Relaxed structures from a DFT study of Be on Zr's site in ZrSiO4 (I41/amd)

They can include metastable forms and reference structures, such as a clean host or a free molecule. Learned potentials proposed many of the starting structures, and made any amorphous part.

A periodic cell (BeO64Si16Zr15, charge -2), relaxed in r2SCAN with forces of up to 0.17 eV/Å left:
96
Lattice="6.6226 -6.6226 5.988 6.6226 6.6226 5.988 -6.6226 -6.6226 5.988" pbc="T T T"
O -1.243 -1.709 2.681
O 1.21 -1.702 2.692
Si -0.023 -1.683 3.749
Zr 3.289 1.643 3.742
O 3.318 -2.874 4.157
O 3.281 -0.441 4.16
O -0.047 -2.905 4.812
O -0.044 -0.448 4.8
Zr -0.006 -4.995 5.228
Si 3.297 -1.66 5.26
O -4.517 -4.992 5.659
O -2.088 -4.962 5.665
O 2.077 -4.966 5.67
O 4.505 -4.985 5.661
O 4.537 1.634 5.672
O 2.093 1.654 5.669
O 2.003 -1.678 6.247
O 4.459 -1.633 6.348
Si -3.313 -4.966 6.734
Si 3.3 -4.973 6.738
Zr -0.017 -1.656 6.746
Si 3.312 1.648 6.741
Zr 6.623 4.968 6.746
O 6.64 -3.836 7.114
O 6.736 0.396 7.114
O 6.608 -6.277 7.247
O -0.002 -6.182 7.154
O -0.023 -3.749 7.168
O 6.61 2.836 7.152
O -3.314 -6.186 7.808
O 3.31 -6.2 7.803
O 3.279 -3.774 7.824
O -3.323 -3.75 7.809
O 3.293 0.443 7.816
O 3.314 2.874 7.806
Zr -3.313 -8.282 8.242
Zr 3.297 -8.287 8.239
Si -0.008 -4.97 8.228
Si 6.619 -4.973 8.225
Zr 3.423 -1.66 8.178
Si 6.644 1.593 8.209
O 1.213 -8.23 8.63
O 1.225 -1.641 8.644
O -1.227 -8.198 8.664
O -1.225 -1.639 8.667
O 7.943 -1.651 8.827
O 5.295 -1.666 8.867
O -1.224 -4.988 9.307
O 1.208 -4.968 9.302
O 5.4 -4.959 9.32
O 7.834 -4.98 9.326
O 5.407 1.584 9.267
O 7.847 1.638 9.3
Si 0.002 -8.305 9.733
Zr 3.318 -4.951 9.731
Si 6.625 -1.675 9.725
Si 0.014 -1.62 9.725
Zr 3.285 1.625 9.729
Zr 9.954 1.652 9.734
O 3.312 -7.056 10.148
O 3.247 -9.5 10.176
O 3.25 -2.906 10.193
O 9.99 -2.903 10.182
O 3.266 -0.428 10.188
O 9.978 -0.435 10.184
O 0.012 -9.637 10.576
O 0.096 -7.08 10.815
O 0.003 -2.868 10.786
O 6.64 -2.892 10.841
O 0.003 -0.431 10.832
O 6.636 -0.449 10.836
Si 3.263 -8.264 11.236
Zr 6.612 -4.967 11.231
Zr -0.013 -4.928 11.204
Si 3.297 -1.665 11.227
Si 9.95 -1.668 11.232
Zr -0.003 -11.503 11.291
O 2.085 -4.982 11.651
O 4.525 -4.973 11.661
O 4.481 -8.303 12.304
O 2.026 -8.149 12.292
Be 0.606 -7.477 12.296
O 2.089 -1.668 12.323
O 4.524 -1.663 12.299
O 8.723 -1.667 12.294
O 11.156 -1.675 12.318
Si 3.305 -4.969 12.728
Zr 6.617 -1.659 12.718
O 6.608 -6.181 13.126
O 6.616 -3.745 13.183
O 3.295 -6.183 13.802
O 3.308 -3.746 13.792
Zr 3.249 -8.277 14.245
Si 6.617 -4.986 14.235
O 5.375 -5.033 15.269
O 7.859 -5.039 15.266

A periodic cell (BeO64Si16Zr15, charge -1, atomic moments summing to 0.9 μB), relaxed in r2SCAN with forces of up to 0.20 eV/Å left:
96
Lattice="6.6226 -6.6226 5.988 6.6226 6.6226 5.988 -6.6226 -6.6226 5.988" pbc="T T T"
O -1.211 -1.697 2.681
O 1.24 -1.698 2.674
Si 0.018 -1.676 3.74
Zr 3.314 1.667 3.739
O 3.38 -2.87 4.203
O 3.325 -0.435 4.169
O 0.037 -2.895 4.809
O 0.033 -0.444 4.797
Zr 0.005 -4.984 5.233
Si 3.368 -1.634 5.265
O -4.511 -5 5.656
O -2.081 -4.974 5.667
O 2.095 -4.963 5.662
O 4.53 -4.983 5.662
O 4.526 1.642 5.659
O 2.088 1.653 5.664
O 2.126 -1.669 6.32
O 4.568 -1.542 6.355
Si -3.303 -4.982 6.734
Si 3.318 -4.967 6.732
Zr 0.006 -1.656 6.731
Si 3.31 1.649 6.733
Zr 6.627 4.943 6.735
O 6.611 -3.809 7.115
O 0.015 -3.749 7.148
O 6.642 -6.259 7.207
O 0.012 -6.185 7.165
Be 5.812 -1.036 7.159
O 6.495 0.373 7.158
O 6.645 2.822 7.154
O -3.31 -6.201 7.807
O 3.308 -6.187 7.803
O -3.294 -3.763 7.801
O 3.33 -3.744 7.801
O 3.32 0.43 7.811
O 3.312 2.868 7.803
Zr -3.299 -8.286 8.239
Zr 3.315 -8.286 8.223
Si 0.014 -4.959 8.228
Si 6.627 -4.977 8.213
Si 6.607 1.605 8.225
Zr 3.275 -1.671 8.255
O -1.208 -8.274 8.626
O 1.237 -8.264 8.62
O -1.22 -1.657 8.637
O 5.429 -1.558 8.642
O 1.214 -1.657 8.672
O 7.99 -1.648 8.877
O 5.407 -4.992 9.304
O 7.844 -4.958 9.306
O -1.217 -4.944 9.284
O 1.242 -4.926 9.286
O 7.844 1.592 9.282
O 5.4 1.652 9.311
Si 0.019 -8.271 9.716
Zr 3.324 -4.981 9.726
Si -0.026 -1.652 9.735
Si 6.654 -1.653 9.721
Zr 3.302 1.649 9.731
Zr 9.949 1.639 9.735
O 3.3 -9.509 10.147
O 3.325 -7.065 10.141
O 3.33 -2.881 10.152
O 10.01 -2.901 10.177
O 3.308 -0.449 10.159
O 10.014 -0.419 10.181
O -0.002 -9.601 10.599
O -0.013 -6.977 10.646
O -0.013 -2.886 10.798
O 6.547 -2.884 10.79
O -0.011 -0.442 10.817
O 6.586 -0.443 10.824
Si 3.326 -8.286 11.224
Zr -0.002 -5.006 11.209
Zr 6.62 -4.968 11.216
Si 3.315 -1.665 11.232
Si 9.959 -1.662 11.216
Zr 0.007 -11.547 11.279
O 4.529 -4.967 11.65
O 2.09 -4.981 11.654
O 4.593 -8.293 12.242
O 2.144 -8.267 12.32
O 2.093 -1.681 12.296
O 4.526 -1.659 12.308
O 8.717 -1.667 12.265
O 11.155 -1.671 12.322
Si 3.311 -4.969 12.723
Zr 6.625 -1.66 12.71
O 6.63 -6.189 13.132
O 6.635 -3.751 13.151
O 3.331 -6.189 13.789
O 3.309 -3.752 13.802
Zr 3.252 -8.286 14.197
Si 6.636 -4.978 14.219
O 5.402 -4.991 15.273
O 7.865 -5.02 15.271

A periodic cell (BeO64Si16Zr15, charge +1, atomic moments summing to 0.9 μB), relaxed in r2SCAN with forces of up to 0.27 eV/Å left:
96
Lattice="6.6226 -6.6226 5.988 6.6226 6.6226 5.988 -6.6226 -6.6226 5.988" pbc="T T T"
O -1.231 -1.446 2.602
O 1.216 -1.447 2.613
Si -0.012 -1.548 3.651
Zr 3.303 1.655 3.753
O -0.018 -3.133 4.109
O 3.234 -2.872 4.131
O 3.309 -0.429 4.172
O -0.04 -0.547 4.89
Si 3.234 -1.664 5.23
Zr 0 -5.127 5.327
O -2.074 -4.963 5.686
O 2.077 -4.971 5.688
O -4.518 -4.948 5.674
O 4.526 -4.922 5.684
O 4.586 1.622 5.721
O 2.109 1.653 5.667
O 1.963 -1.727 6.234
O 6.431 -0.657 6.18
O 4.418 -1.685 6.334
Zr 6.621 5.122 6.727
Si -3.302 -4.962 6.751
Si 3.306 -4.95 6.755
Si 3.324 1.644 6.755
Zr -0.014 -1.576 6.856
O 6.608 -6.066 7.136
O -0.003 -3.729 7.101
O 6.735 -3.64 7.147
O -0.017 -6.183 7.227
O 6.61 2.928 7.261
O -3.279 -6.185 7.82
O 3.297 -6.176 7.826
O -3.309 -3.762 7.845
O 3.286 -3.75 7.841
O 3.245 0.43 7.821
O 3.341 2.88 7.808
Zr -3.318 -8.276 8.234
Zr 3.31 -8.271 8.235
Si -0.006 -4.905 8.237
Si 6.644 -4.846 8.225
Zr 3.411 -1.656 8.244
O -1.228 -8.312 8.715
O 1.217 -8.23 8.694
O -1.222 -1.622 8.699
O 1.221 -1.614 8.674
O 5.302 -1.639 8.846
O 7.905 -1.631 8.754
Si 6.612 2.362 8.757
O 7.836 -4.965 9.325
O -1.209 -4.877 9.33
O 1.194 -4.908 9.336
O 5.416 -4.904 9.297
O 5.374 1.506 9.289
O 7.865 1.523 9.288
Si 0.004 -8.342 9.733
Zr 3.314 -4.966 9.736
Si 6.63 -1.659 9.709
Si 0.011 -1.586 9.739
Zr 3.304 1.625 9.738
Zr 9.929 1.644 9.742
O 3.382 -9.503 10.12
O 3.285 -7.065 10.196
O 3.248 -2.91 10.208
O 9.959 -2.888 10.194
O 3.272 -0.429 10.199
O 9.958 -0.423 10.194
O -0.061 -6.971 10.795
O 6.651 -2.884 10.824
O 0.012 -2.793 10.838
O 0.005 -0.376 10.813
O 0.122 -9.46 10.856
O 6.647 -0.485 10.883
Zr -0.007 -11.548 11.238
Si 3.341 -8.319 11.235
Zr 6.617 -4.934 11.227
Zr -0.015 -4.764 11.222
Si 3.304 -1.666 11.24
Si 9.937 -1.655 11.244
O 4.491 -4.964 11.647
O 1.996 -5.041 11.73
O 2.11 -8.423 12.296
O 4.569 -8.332 12.295
O 4.53 -1.667 12.317
O 8.722 -1.656 12.329
O 2.085 -1.646 12.318
O 11.165 -1.646 12.303
Be 0.601 -8.942 12.388
Si 3.277 -4.992 12.74
Zr 6.626 -1.679 12.731
O 6.6 -6.14 13.17
O 6.628 -3.727 13.156
O 3.359 -6.211 13.802
O 3.267 -3.757 13.795
Si 6.618 -4.926 14.245
Zr 3.242 -8.288 14.255
O 5.402 -4.894 15.315
O 7.836 -4.928 15.308

A periodic cell (BeO64Si16Zr15, charge +3, atomic moments summing to 0.9 μB), relaxed in r2SCAN with forces of up to 0.28 eV/Å left:
96
Lattice="6.6226 -6.6226 5.988 6.6226 6.6226 5.988 -6.6226 -6.6226 5.988" pbc="T T T"
O 1.229 -1.46 2.606
O -1.229 -1.449 2.618
Si 0.004 -1.566 3.647
Zr 3.305 1.686 3.738
O 0.005 -3.146 4.109
O 3.273 -2.855 4.149
O 3.344 -0.397 4.153
O 0.033 -0.59 4.912
Si 3.27 -1.619 5.171
Zr 0.008 -5.113 5.321
O -4.513 -4.951 5.662
O 2.086 -4.951 5.687
O -2.065 -4.938 5.678
O 4.537 -4.92 5.67
O 4.599 1.638 5.724
O 2.121 1.656 5.667
O 5.941 -0.961 6.206
O 2.166 -1.685 6.338
O 4.612 -1.615 6.263
Si -3.295 -4.955 6.741
Si 3.32 -4.933 6.749
Zr 6.613 5.108 6.734
Zr -0.003 -1.587 6.835
Si 3.335 1.658 6.758
O 6.613 -6.085 7.137
O 0.03 -3.707 7.102
O -0.027 -6.169 7.22
O 6.745 -3.657 7.16
O 6.62 2.924 7.251
O -3.267 -6.174 7.81
O 3.302 -6.15 7.83
O -3.319 -3.74 7.825
O 3.343 -3.703 7.813
O 3.294 0.418 7.807
O 3.334 2.884 7.825
Zr -3.314 -8.269 8.201
Zr 3.308 -8.251 8.24
Si 0.005 -4.9 8.233
Si 6.653 -4.875 8.229
Zr 3.302 -1.64 8.303
O -1.231 -8.365 8.692
O 1.21 -8.148 8.73
O -1.215 -1.622 8.672
O 1.209 -1.61 8.677
Si 6.627 2.349 8.745
O 5.337 -1.608 8.82
O 7.893 -1.62 8.803
O 7.845 -4.977 9.33
O -1.203 -4.855 9.323
O 1.201 -4.921 9.341
O 5.429 -4.924 9.305
O 5.382 1.501 9.285
O 7.875 1.503 9.285
Si -0.017 -8.359 9.734
Zr 3.333 -4.975 9.73
Si -0.007 -1.586 9.74
Zr 9.933 1.646 9.738
Zr 3.32 1.657 9.739
Si 6.621 -1.657 9.775
O 3.354 -9.484 10.134
O 3.302 -7.05 10.199
O 3.261 -2.889 10.177
O 9.947 -2.868 10.176
O 3.313 -0.444 10.172
O 9.935 -0.432 10.174
O 0.174 -9.507 10.823
O 6.629 -2.893 10.834
O 0.002 -2.79 10.828
O -0.011 -0.389 10.812
O -0.341 -7.059 10.871
O 6.63 -0.481 10.903
Zr -0.003 -11.593 11.224
Si 3.324 -8.296 11.242
Zr 6.63 -4.952 11.233
Zr -0.011 -4.745 11.2
Si 3.312 -1.668 11.243
Si 9.923 -1.65 11.251
O 4.491 -4.953 11.646
O 1.989 -5.056 11.727
Be 0.681 -9.089 12.328
O 2.073 -8.368 12.308
O 4.556 -8.319 12.306
O 4.535 -1.673 12.311
O 8.706 -1.653 12.333
O 2.083 -1.639 12.294
O 11.156 -1.638 12.301
Si 3.272 -4.988 12.737
Zr 6.626 -1.673 12.763
O 6.608 -6.162 13.161
O 6.658 -3.738 13.159
O 3.366 -6.213 13.796
O 3.253 -3.755 13.799
Zr 3.307 -8.276 14.242
Si 6.631 -4.943 14.24
O 7.851 -4.986 15.299
O 5.409 -4.916 15.305

A periodic cell (BeO168Si42Zr41, charge -2), relaxed in r2SCAN:
252
Lattice="-13.2452 0 5.988 -6.6226 -13.2452 0 3.3113 3.3113 14.9701" pbc="T T T"
O -4.58 -8.135 0.321
Si -3.3 -4.96 0.751
O -6.606 -10.45 1.129
O -6.629 -12.891 1.254
O -9.941 -12.825 1.818
O -3.292 -6.17 1.833
O -3.31 -3.741 1.822
Si -6.623 -11.591 2.237
Si -6.586 -5.023 2.223
Zr -3.304 -1.653 2.25
O -5.402 -1.67 2.671
O -1.224 -1.692 2.686
O -5.297 -8.246 2.835
O -7.949 -8.262 2.884
O -12.036 -11.607 3.324
O -7.84 -11.589 3.337
O -7.821 -5.032 3.283
O -5.386 -4.98 3.319
Zr -9.931 -11.571 3.742
Si -6.614 -8.282 3.734
Zr -9.924 -4.993 3.736
Si -6.62 -1.67 3.746
Zr -3.3 -4.974 3.751
O -9.991 -9.525 4.206
O -9.995 -7.033 4.205
O -3.244 -7.044 4.204
O -9.926 -2.885 4.165
O -3.313 -2.88 4.175
O -3.312 -0.439 4.168
O -13.237 -9.496 4.817
O -6.597 -9.5 4.847
O -13.242 -7.058 4.816
O -6.623 -2.891 4.813
O -6.624 -0.449 4.817
O 0 -0.445 4.818
O -6.6 -7.064 4.857
Zr -13.246 -11.588 5.236
Zr -6.625 -11.574 5.231
Si -9.957 -8.279 5.235
Zr -13.232 -4.963 5.241
Zr -6.612 -4.998 5.237
Si -9.928 -1.667 5.239
Si -3.31 -1.655 5.24
O -17.752 -11.629 5.654
O -15.325 -11.581 5.678
O -11.162 -11.61 5.676
O -8.715 -11.595 5.675
O -8.703 -4.962 5.66
O -4.522 -4.969 5.673
O -2.08 -4.954 5.68
O -11.149 -4.947 5.676
O -15.37 -8.294 6.309
O -11.166 -8.278 6.333
O -8.73 -8.279 6.311
O -4.514 -8.276 6.327
O -11.143 -1.668 6.316
O -8.708 -1.662 6.313
O -4.529 -1.657 6.314
O -2.092 -1.656 6.315
Si -16.555 -11.588 6.742
Si -9.938 -11.592 6.738
Zr -13.27 -8.28 6.737
Zr -6.624 -8.28 6.721
Si -9.921 -4.961 6.735
Si -3.304 -4.966 6.747
Zr -6.623 -1.663 6.736
Zr -13.245 -1.643 6.732
O -13.247 -10.374 7.165
O -6.625 -10.371 7.173
O -13.247 -6.189 7.165
O -6.618 -6.185 7.176
O -13.242 -3.752 7.158
O -6.614 -3.747 7.168
O -6.625 0.429 7.165
O 0.003 0.435 7.165
O -16.573 -10.367 7.811
O -9.939 -10.374 7.813
O -9.925 -6.181 7.808
O -3.304 -6.183 7.821
O -9.914 -3.746 7.814
O -3.31 -3.743 7.814
O -9.926 0.436 7.816
O -3.312 0.435 7.814
Si -13.25 -11.594 8.235
Zr -9.942 -8.274 8.222
Zr -3.314 -8.275 8.248
Si -13.239 -4.966 8.233
Si -6.615 -4.965 8.243
Zr -9.937 -1.653 8.234
Zr -3.309 -1.654 8.233
Si 0 1.653 8.237
Zr -16.623 -8.274 8.26
O -14.473 -8.28 8.653
O -12.032 -8.279 8.667
O -7.85 -8.273 8.655
O -5.407 -8.279 8.66
O -12.014 -1.687 8.674
O -7.841 -1.654 8.66
O -5.401 -1.654 8.66
O -1.218 -1.646 8.659
O -18.651 -11.598 9.327
O -14.467 -11.595 9.311
O -12.029 -11.591 9.307
O -14.453 -4.957 9.313
O -12.017 -4.968 9.304
O -7.836 -4.961 9.314
O -5.395 -4.962 9.315
O -1.222 1.647 9.308
O 1.22 1.655 9.31
Zr -16.572 -11.579 9.735
Zr -9.935 -11.582 9.728
Si -13.26 -8.279 9.729
Si -6.63 -8.276 9.727
Zr -9.923 -4.967 9.733
Si -13.242 -1.664 9.733
Si -6.621 -1.653 9.73
Si 0.004 -1.647 9.729
Zr -3.304 -4.961 9.75
O -3.3 -2.855 10.141
O -16.505 -9.51 10.191
O -9.935 -9.497 10.155
O -9.937 -7.056 10.154
O -3.316 -7.053 10.179
O -9.926 -2.874 10.161
O -9.93 -0.435 10.157
O -3.32 -0.424 10.158
O -13.253 -9.498 10.807
O -6.646 -9.502 10.792
O -13.251 -7.06 10.806
O -6.623 -7.055 10.796
O -13.239 -2.879 10.814
O -6.625 -2.87 10.803
O -6.615 -0.435 10.805
O 0.006 -0.428 10.802
Zr -13.251 -11.588 11.229
Si -16.538 -8.277 11.244
Si -9.932 -8.276 11.226
Si -3.313 -8.29 11.243
Zr -13.239 -4.968 11.232
Zr -6.61 -4.968 11.246
Si -9.931 -1.652 11.229
Si -3.306 -1.648 11.223
Zr 0.004 1.667 11.23
O -11.153 -4.964 11.647
O -2.086 -4.914 11.625
O -17.772 -11.596 11.661
O -15.331 -11.605 11.664
O -8.717 -4.967 11.655
O -4.521 -4.878 11.662
O -4.534 1.663 11.654
O -2.095 1.658 11.651
O 2.094 1.672 11.658
O -15.325 -8.279 12.328
O -11.156 -8.284 12.294
O -8.715 -8.275 12.299
O -4.559 -8.34 12.269
O -4.522 -1.666 12.302
O -11.15 -1.649 12.301
O -8.712 -1.649 12.302
O -2.087 -1.629 12.294
Zr -13.244 -8.277 12.732
Zr -6.605 -8.271 12.726
Si -9.937 -4.965 12.728
Si -3.293 -4.988 12.735
Zr -6.625 -1.67 12.725
Zr 0.012 -1.65 12.721
Zr -13.242 -1.65 12.721
Si -9.932 1.652 12.731
Si -3.313 1.67 12.723
O -6.642 -10.375 13.146
O -6.612 -6.178 13.136
O -6.639 -3.745 13.139
O 0.001 0.437 13.149
O -13.244 -10.373 13.154
O -13.234 -6.183 13.153
O -13.234 -3.743 13.156
O -6.612 0.431 13.153
O -3.285 -6.32 13.577
O -16.551 -10.373 13.8
O -9.937 -10.365 13.801
O -9.964 -6.192 13.788
O -3.192 -3.76 13.813
O -9.955 -3.736 13.787
O -9.932 0.434 13.806
O -3.314 0.446 13.794
Zr -9.932 -8.27 14.222
Si -13.234 -4.963 14.227
Si -6.619 -4.964 14.239
Zr -9.931 -1.66 14.228
Zr -3.313 -1.625 14.204
Si -6.619 1.651 14.225
Si -0.005 1.656 14.223
Zr -3.316 -8.187 14.294
O -12.027 -8.278 14.646
O -5.433 -8.307 14.635
O -5.393 -1.665 14.649
O -12.023 -1.645 14.645
O -7.834 -1.647 14.642
O -1.204 -1.646 14.637
O -14.462 -8.274 14.66
O -7.859 -8.278 14.652
O -7.911 -4.98 15.228
O -14.461 -4.964 15.288
O -12.023 -4.963 15.305
O -5.46 -4.934 15.33
Be -2.684 -4.155 15.293
O -1.229 1.648 15.291
O 1.21 1.647 15.297
O -7.839 1.654 15.296
O -5.397 1.65 15.293
Si -13.239 -8.278 15.728
Si -6.633 -8.286 15.721
Zr -9.912 -4.97 15.734
Si -6.617 -1.653 15.72
Zr -9.933 1.666 15.726
Zr -3.31 1.652 15.73
O -16.559 -9.495 16.127
O -9.949 -7.071 16.145
O -9.935 -2.864 16.142
O -3.177 -2.901 16.093
O -3.314 -0.464 16.139
O -9.927 -0.427 16.149
O -9.942 -9.508 16.151
O -13.22 -9.506 16.787
O -13.238 -7.057 16.798
O -6.645 -7.084 16.805
O -13.24 -2.866 16.787
O -6.653 -2.853 16.803
O -6.61 -0.424 16.781
Si -9.943 -8.286 17.222
Zr -13.243 -4.965 17.221
Zr -6.499 -4.971 17.159
Si -9.926 -1.649 17.218
Zr -6.623 1.656 17.223
O -8.702 -4.966 17.623
O -4.525 1.642 17.639
O -8.715 1.67 17.647
O -11.153 -4.97 17.657
O -15.309 -8.35 18.253
O -11.161 -8.279 18.296
O -11.149 -1.652 18.287
O -8.712 -1.642 18.294
Zr -13.268 -8.28 18.725
Si -9.907 -4.966 18.706
Si -9.933 1.683 18.729
O -13.237 -3.734 19.127
O -6.603 2.863 19.137
O -13.299 -6.175 19.156
O -9.936 0.437 19.775
O -9.934 2.884 19.814
Si -13.281 -4.941 20.217
O -12.016 -1.652 20.634

A periodic cell (BeO168Si42Zr41), relaxed in r2SCAN:
252
Lattice="-13.2452 0 5.988 -6.6226 -13.2452 0 3.3113 3.3113 14.9701" pbc="T T T"
Si -3.317 -4.984 0.756
O -6.642 -10.447 1.124
O -6.622 -12.893 1.244
O -9.958 -12.807 1.836
O -3.345 -6.189 1.848
O -3.315 -3.754 1.817
Si -6.632 -11.592 2.23
Si -6.652 -4.996 2.238
Zr -3.31 -1.661 2.243
O -7.839 -8.143 2.669
O -5.408 -1.665 2.669
O -1.231 -1.687 2.677
O -5.286 -8.255 2.774
O -12.036 -11.568 3.323
O -7.852 -11.603 3.329
O -7.857 -4.963 3.324
O -5.421 -5.012 3.297
Zr -9.932 -11.601 3.749
Si -6.583 -8.263 3.712
Zr -9.945 -4.961 3.749
Zr -3.319 -4.966 3.74
Si -6.624 -1.669 3.746
O -9.941 -9.494 4.17
O -9.979 -7.058 4.18
O -3.238 -7.051 4.225
O -9.939 -2.878 4.17
O -3.328 -2.881 4.164
O -3.323 -0.442 4.166
O -13.329 -9.486 4.839
O -6.672 -9.487 4.787
O -13.336 -7.072 4.83
O -6.625 -7.059 4.827
O -6.618 -2.886 4.819
O -6.629 -0.445 4.813
O -0.003 -0.442 4.807
Zr -13.264 -11.602 5.236
Zr -6.633 -11.58 5.22
Zr -13.26 -4.96 5.24
Zr -6.626 -4.979 5.245
Si -9.931 -1.655 5.241
Si -3.319 -1.662 5.236
Si -9.966 -8.278 5.25
O -17.761 -11.602 5.654
O -15.339 -11.558 5.678
O -11.169 -11.582 5.67
O -8.729 -11.595 5.666
O -11.166 -4.973 5.671
O -8.722 -4.975 5.667
O -4.529 -4.973 5.653
O -2.084 -4.955 5.666
O -11.204 -8.288 6.308
O -8.75 -8.27 6.322
O -4.533 -8.287 6.32
O -11.146 -1.668 6.316
O -8.709 -1.66 6.313
O -4.536 -1.657 6.312
O -2.096 -1.66 6.303
O -15.769 -8.265 6.356
Si -16.566 -11.57 6.746
Si -9.947 -11.589 6.74
Zr -13.275 -8.283 6.73
Zr -6.634 -8.272 6.724
Si -9.941 -4.97 6.74
Si -3.309 -4.97 6.728
Zr -13.246 -1.659 6.732
Zr -6.624 -1.662 6.743
O -0.001 0.448 7.147
O -13.271 -10.363 7.163
O -6.638 -10.356 7.151
O -13.271 -6.205 7.161
O -6.613 -6.184 7.171
O -13.254 -3.768 7.15
O -6.611 -3.751 7.173
O -6.625 0.438 7.159
O -16.608 -10.361 7.836
O -9.943 -10.368 7.81
O -9.945 -6.19 7.81
O -3.315 -6.186 7.809
O -9.926 -3.752 7.812
O -3.319 -3.75 7.799
O -9.933 0.443 7.809
O -3.324 0.436 7.813
Si -13.258 -11.589 8.234
Si -6.63 -11.579 8.222
Zr -9.937 -8.278 8.243
Si -13.251 -4.977 8.231
Si -6.611 -4.968 8.25
Zr -9.937 -1.653 8.231
Zr -3.311 -1.656 8.224
Zr -3.316 -8.282 8.257
Zr -16.577 -8.278 8.359
O -14.455 -8.286 8.624
O -12.032 -8.286 8.643
O -1.22 -1.618 8.63
O -7.848 -8.254 8.66
O -5.413 -8.275 8.658
O -12.018 -1.689 8.664
O -7.839 -1.65 8.664
O -5.4 -1.664 8.66
O -18.665 -11.593 9.324
O -14.474 -11.6 9.309
O -12.034 -11.583 9.302
O -14.47 -4.971 9.303
O -12.026 -4.977 9.298
O -7.832 -4.97 9.317
O -5.393 -4.967 9.334
O -1.229 1.657 9.296
O 1.213 1.67 9.297
Zr -16.577 -11.598 9.734
Si -13.246 -8.285 9.72
Si -6.627 -8.262 9.735
Zr -9.924 -4.969 9.729
Zr -3.296 -4.968 9.71
Si -13.246 -1.664 9.722
Si -6.617 -1.659 9.733
Si 0.001 -1.627 9.699
Zr -3.32 1.652 9.731
O -3.266 -2.873 10.13
O -16.487 -9.509 10.212
O -9.932 -9.502 10.156
O -9.933 -7.063 10.154
O -3.35 -7.063 10.184
O -9.916 -2.881 10.156
O -9.935 -0.441 10.151
O -3.344 -0.441 10.171
O -13.258 -9.502 10.796
O -6.658 -9.494 10.792
O -13.254 -7.066 10.789
O -6.605 -7.046 10.819
O -13.244 -2.879 10.799
O -6.62 -2.875 10.811
O -6.591 -0.444 10.812
O 0.005 -0.418 10.786
Si -9.925 -8.281 11.229
Si -3.321 -8.311 11.242
Zr -13.238 -4.968 11.211
Si -9.927 -1.659 11.223
Si -3.298 -1.676 11.223
Zr -6.631 1.653 11.225
Zr -0.002 1.677 11.221
Si -16.534 -8.281 11.272
Zr -6.598 -4.959 11.258
O -2.059 -5.04 11.546
O -11.136 -4.966 11.643
O -2.098 1.644 11.649
O 2.087 1.663 11.648
O -17.78 -11.587 11.652
O -15.334 -11.617 11.66
O -8.69 -4.978 11.656
O -4.485 -4.795 11.721
O -4.536 1.655 11.657
O -4.567 -8.401 12.266
O -15.327 -8.278 12.348
O -11.149 -8.286 12.295
O -8.709 -8.275 12.303
O -4.487 -1.763 12.342
O -11.145 -1.659 12.293
O -8.707 -1.649 12.299
O -2.08 -1.634 12.295
Zr -13.238 -8.281 12.727
Zr -6.6 -8.278 12.74
Si -3.22 -5.125 12.676
Si -9.917 -4.969 12.718
Zr -6.624 -1.656 12.726
Zr -13.243 -1.644 12.703
Zr 0.015 -1.625 12.686
Si -9.938 1.65 12.724
Si -3.313 1.655 12.722
O -13.247 -10.377 13.147
O -6.652 -10.374 13.144
O -13.222 -6.186 13.119
O -13.224 -3.737 13.124
O -0.004 0.44 13.148
O -6.545 -6.167 13.188
O -6.641 -3.734 13.165
O -6.61 0.428 13.151
O -3.368 -6.4 13.55
O -16.556 -10.373 13.792
O -9.932 -10.381 13.804
O -9.922 -6.185 13.795
O -2.732 -3.904 13.792
O -9.909 -3.75 13.793
O -9.941 0.433 13.799
O -3.316 0.426 13.797
Zr -9.928 -8.279 14.216
Si -13.224 -4.963 14.18
Zr -9.933 -1.655 14.216
Zr -3.289 -1.614 14.225
Si -6.62 1.65 14.222
Si -0.01 1.659 14.221
Zr -3.321 -8.252 14.296
Si -6.567 -4.938 14.254
O -12.019 -8.288 14.633
O -5.434 -8.331 14.646
O -7.837 -1.655 14.646
O -5.398 -1.663 14.643
O -12.021 -1.631 14.623
O -14.459 -8.273 14.656
O -7.859 -8.265 14.663
O -1.765 -4.563 14.725
O -1.228 -1.67 14.651
O -14.45 -4.966 15.237
O -12.007 -4.966 15.255
O -7.805 -4.989 15.318
O -5.349 -4.81 15.317
O -7.841 1.649 15.292
O -5.399 1.646 15.292
O -1.232 1.649 15.292
O 1.205 1.652 15.297
Si -13.232 -8.287 15.716
Si -6.633 -8.28 15.728
Zr -9.921 -4.974 15.703
Si -6.621 -1.656 15.722
Zr -9.936 1.655 15.716
Zr -3.315 1.664 15.735
O -16.552 -9.504 16.116
O -9.939 -7.059 16.14
O -9.931 -2.884 16.139
O -3.467 -2.903 16.117
O -3.292 -0.465 16.13
O -9.926 -0.442 16.139
O -9.94 -9.499 16.151
Be -4.175 -4.297 16.188
O -13.25 -2.859 16.731
O -13.218 -9.51 16.782
O -13.215 -7.064 16.776
O -6.611 -7.05 16.795
O -6.629 -2.875 16.803
O -6.622 -0.437 16.792
Zr -13.228 -4.965 17.132
Si -9.944 -8.274 17.22
Si -9.93 -1.661 17.209
Zr -6.629 1.659 17.219
Zr -6.675 -4.98 17.252
O -11.163 -4.988 17.603
O -4.529 1.633 17.639
O -8.719 1.657 17.64
O -8.74 -4.97 17.671
O -15.312 -8.364 18.246
O -11.163 -8.275 18.294
O -8.721 -1.676 18.293
O -11.155 -1.649 18.274
Zr -13.275 -8.276 18.715
Si -9.988 -4.971 18.715
Si -9.94 1.664 18.717
O -13.195 -3.706 19.002
O -13.36 -6.157 19.095
O -6.607 2.87 19.135
O -9.945 0.42 19.767
O -9.932 2.857 19.812
Si -13.452 -4.874 20.07
O -12.04 -1.674 20.63
